First-principles data

DFT (PBE) run on BeZnSTe (R3m) finished: cell parameter a = 3.924 Å, lattice parameter c = 19.55 Å, ρ_calc = 4.471 g/cm3, average nearest-neighbor distance ⟨dNN⟩ = 2.358 Å, minimum atomic pair distance r_min = 2.332 Å
DFT (PBEsol) run on Cd2SeTe (P1) finished: cell parameter a = 4.447 Å, lattice parameter b = 7.261 Å, lattice parameter c = 11.74 Å
DFT (PBEsol) run on TaCu (R-3m) finished: cell parameter a = 2.754 Å, lattice parameter c = 13.65 Å, ρ_calc = 13.58 g/cm3, average nearest-neighbor distance ⟨dNN⟩ = 2.754 Å, minimum atomic pair distance r_min = 2.754 Å
DFT (PBEsol) run on Al2TaNbO8 (Cm), Ge substituting for Al (site 1 of 2), 1 in 6 finished: cell parameter a = 12.20 Å, lattice parameter b = 3.775 Å, lattice parameter c = 6.482 Å, average of the 6 shortest interatomic distances from the doping site = 1.906 Å, relative change in volume per atom = 0.667 %
DFT (PBEsol) run on AgAl6 (C2/m), substitutional magnesium impurity at the silver site (Mg_Ag), sublattice concentration 1/4 finished: cell parameter a = 9.080 Å, lattice parameter b = 4.044 Å, lattice parameter c = 6.371 Å, average of the 12 shortest interatomic distances from the doping site = 2.885 Å, relative change in volume per atom = 0.678 %
r2SCAN meta-GGA run on AlGaB4N6 (Pm), substitutional silicon impurity at the boron site (Si_B) (site 1 of 4), sublattice concentration 1/8 finished: cell parameter a = 4.849 Å, lattice parameter b = 2.803 Å, lattice parameter c = 6.914 Å, average of the 4 shortest interatomic distances from the doping site = 1.780 Å, relative change in volume per atom = 4.086 %
r2SCAN meta-GGA run on norsethite BaMgC2O6 (R-3m) finished: cell parameter a = 5.038 Å, lattice parameter c = 16.50 Å, ρ_calc = 3.869 g/cm3, average nearest-neighbor distance ⟨dNN⟩ = 1.529 Å, minimum atomic pair distance r_min = 1.288 Å; vs lab value: a = 5.022, c = 16.752 Å (X-ray diffraction); BaMgC2O6 (norsethite, R32): density 3.838 g/cm³ (298 K, X-ray)
DFT (PBEsol) run on hcp magnesium metal finished: cell parameter a = 3.180 Å, lattice parameter c = 5.138 Å; vs lab value: a = 3.209 Å (hcp, polycrystal, minor phase in as-cast Mg-Ni-Cu(-Y) alloy, XRD Rietveld refinement)
DFT (PBEsol) run on Cd2ZnTe3 (Imm2) finished: cell parameter a = 4.478 Å, lattice parameter b = 13.46 Å, lattice parameter c = 6.367 Å
DFT (PBEsol) run on Mg5ZnO6 (C2/m), Au substituting for Mg (site 3 of 3), 6.67% Au finished: cell parameter a = 13.04 Å, lattice parameter b = 3.033 Å, lattice parameter c = 6.053 Å, average of the 6 shortest interatomic distances from the doping site = 2.271 Å, relative change in volume per atom = 3.160 %
r2SCAN meta-GGA run on Pt3Hg (Pm-3m), Zn substituting for Hg, 1 in 8 finished: cell parameter a = 4.022 Å, average of the 12 shortest interatomic distances from the doping site = 2.782 Å, relative change in volume per atom = -1.189 %
r2SCAN meta-GGA run on B2 ZnAu (Pm-3m) finished: cell parameter a = 3.151 Å; vs lab value: a = 3.151 Å (single crystal, 286 K, X-ray diffraction)
r2SCAN+D3(BJ) run on MoSSe (P-6m2), substitutional antimony impurity at the selenium site (Sb_Se) (site 2 of 2), sublattice concentration 1/12 finished: cell parameter a = 3.227 Å, lattice parameter c = 25.62 Å, average of the 3 shortest interatomic distances from the doping site = 2.785 Å, relative change in volume per atom = 0.773 %
DFT (PBE) run on CdZn2O3 (P3m1), substitutional lanthanum impurity at the cadmium site (La_Cd), sublattice concentration 1/4 finished: cell parameter a = 3.400 Å, lattice parameter c = 8.524 Å, average of the 4 shortest interatomic distances from the doping site = 2.271 Å, relative change in volume per atom = 2.871 %
DFT (PBEsol) run on GaAlSb2 (Pmc21) finished: cell parameter a = 4.328 Å, lattice parameter b = 7.494 Å, lattice parameter c = 7.129 Å
DFT-LDA run on RuCu3Al8 (C222), Zn substituting for Cu (site 2 of 3), 1 in 9 finished: cell parameter a = 4.863 Å, lattice parameter b = 8.421 Å, lattice parameter c = 8.538 Å, average of the 10 shortest interatomic distances from the doping site = 2.593 Å, relative change in volume per atom = 0.869 %